WN in P63mc; rev-vdW-DF2; Θ_D (elastic) 342.3 K
tetragonal F1 H1 Hf2 in P4̄m2, at 6 GPa; PBE; computed E_gap 0.00 eV
trigonal Ba2 O9 Sr1 Zr3 in P3̄m1; PBE; length of lattice vector a 5.964 Å; cell length c 7.299 Å; theoretical density 5.761 g/cm3; avg. NN distance r_NN 2.279 Å
monoclinic ordered Mg₀.₂Zn₀.₈O in C2/m, -1.5% biaxial strain in the (001) plane, other dimensions held; r²SCAN; lowest optical phonon frequency at Γ (imaginary shown as negative) 133.2 1/cm; mean electronic dielectric constant ε_∞ 4.276; direction-averaged n(0) 2.068
trigonal ordered CdSe₀.₂₅Te₀.₇₅ in P3m1; PBEsol (remark: without LO-TO splitting); highest optical phonon frequency at Γ 183 1/cm
InAsNi2O6 in R3, on the lattice of InSbNi2O6; CHGNet 0.3.0 (machine-learned potential) (remark: without LO-TO splitting); highest optical phonon frequency at Γ 603 1/cm
Cu2ClBr in P3m1; PBEsol; V/N 20.4 Å3/atom
trigonal ordered In₀.₅Ga₀.₅Bi in P3m1; PET-OMat-S (machine-learned potential); V/N 37.2 Å3/atom
monoclinic Ba4 Cu2 O3 Se3 in Cm; MACE-MPA-0 (machine-learned potential) (remark: doubtful: it relaxed to a cell whose proportions differ from the given one's by over 8%; without LO-TO splitting); highest optical phonon frequency at Γ 502 1/cm
orthorhombic Mo3 S6 Te2 W1 in Imm2, -1.5% biaxial strain in the (010) plane; r²SCAN+rVV10; orientationally averaged effective hole mass (harmonic average) 1.952 m_e
trigonal ordered In₀.₂₅Ga₀.₇₅Te in P3m1, on the lattice of InGa3Se4; PET-OMat-S+D3(BJ) (machine-learned potential); single-crystal elastic constant C44 17.71 GPa; Poisson's ratio (Hill) 0.338
rhombohedral ordered Ge₀.₅Si₂.₅N₄ in R3̄m; PET-OMat-S (machine-learned potential); V/N 8.7 Å3/atom
orthorhombic Al1 As1 In1 Sb1 in Ima2, Ima2 order; PBE+D3(BJ) (remark: doubtful: it includes the strain energy of another functional's geometry); formation energy per atom -0.15 eV/atom
tetragonal Fe2 Mn1 in I4/mmm, -3% uniaxial strain along [110]; PET-OMat-S (machine-learned potential); V/N 11.0 Å3/atom
MnCoS2 in R-3m, +2% uniaxial strain along [0001]; WC; mean density of states in a window of roughly ±0.2 eV centred on E_F 0.720 states/eV per atom; average electron speed at the Fermi level 3.099 10⁵ m/s; spin polarization around the Fermi energy -48.52 %; maximum local spin moment 3.823 Bohr magnetons
tetragonal Cu1 O5 Zn4 in I4̄m2; SevenNet-0 (machine-learned potential); V/N 12.3 Å3/atom
CsCl-type rubidium bromide in Pm3̄m, +2.25% uniaxial strain along [110]; GW (G0W0 from PBE); computed minimum direct band gap 6.593 eV; vs experiment: unstrained RbBr (Fm-3m): band gap 7.7 eV (single crystal)
cubic Rh1 Zr1 in Pm3̄m; PBEsol; mean density of states in a window of roughly ±0.2 eV centred on E_F 0.929 states/eV per atom; average electron speed at the Fermi level 5.613 10⁵ m/s
orthorhombic ordered Ge₀.₅Si₀.₅O₂ in Cmmm, +1.2% uniaxial strain along [001]; rigid-ion Morse (force field); lowest optical phonon frequency at Γ (imaginary shown as negative) 150.4 1/cm
monoclinic sodium indium double tungstate in P2; PBE+U; orientationally averaged effective hole mass (harmonic average) 2.677 m_e
hexagonal ordered Hf₀.₅Zr₀.₅ in P6̄m2; PBEsol (remark: without LO-TO splitting); highest optical phonon frequency at Γ 128 1/cm
monoclinic BST 50/50 in Cm, +1.5% biaxial strain in the (001) plane; r²SCAN; lowest optical phonon frequency at Γ (imaginary shown as negative) 96.68 1/cm; mean electronic dielectric constant ε_∞ 5.236; direction-averaged n(0) 2.288; vs experiment: Ba0.5Sr0.5TiO3 (alloy, Pm-3m): electronic permittivity 5.43 (298 K, square of refractive index, film deposited at 25% OMR, refractive index squared), refractive index 2.45 (film, at 470 nm, 298 K)
monoclinic Mo1 S4 Sn1 in P2/m; rVV10; compression modulus 42 GPa
rutile SnO2 in P42/mnm, -2% biaxial strain in the (001) plane; PBE; V/N 12.3 Å3/atom; vs experiment: unstrained SnO2 (P42/mnm): volume 11.97 Å³/atom (diffraction)
orthorhombic indium orthoniobate in Cmmm, on the lattice of BiNbO4; PBE; electron effective mass m* 0.43 m_e
cubic Ba1 F3 Na1 in Pm3̄m; WC; computed minimum direct band gap 6.125 eV
tetragonal As2 O9 Pb1 Sb2 in I4/mmm, at 2.5 GPa; PBE; relative change in volume ΔV/V_0 -2.543 %
trigonal Al1 Ga1 In2 N4 in P3m1, -1.6% uniaxial strain along [11-20]; PBEsol; electron effective mass m* 0.10 m_e
tetragonal scandium orthoniobate in P4̄m2; PBE; formation energy per atom -2.92 eV/atom
SiGe in P-6m2, -1.5% biaxial strain in the (10-10) plane; GFN1-xTB (tight binding) (remark: doubtful: the gap is so narrow that the bands may be crossed or inverted); computed minimum direct band gap 0.977 eV
10H-zinc(II) sulfide, started as P63mc; HSE06; computed minimum direct band gap 3.415 eV; vs experiment: ZnS (zincblende, F-43m): band gap 3.7 eV (300 K)
orthorhombic Mg1 O10 Si4 Zn1 in Amm2, on the lattice of MgZnGe4O10; rigid-ion Morse (force field); Voigt–Reuss–Hill shear modulus 57.86 GPa; Young's modulus (Voigt–Reuss–Hill average) 147.3 GPa; Poisson's ratio (Hill) 0.273; polycrystalline longitudinal sound velocity 7.266 km/s; isotropic aggregate V_S 4.059 km/s; Θ_D (elastic) 610.5 K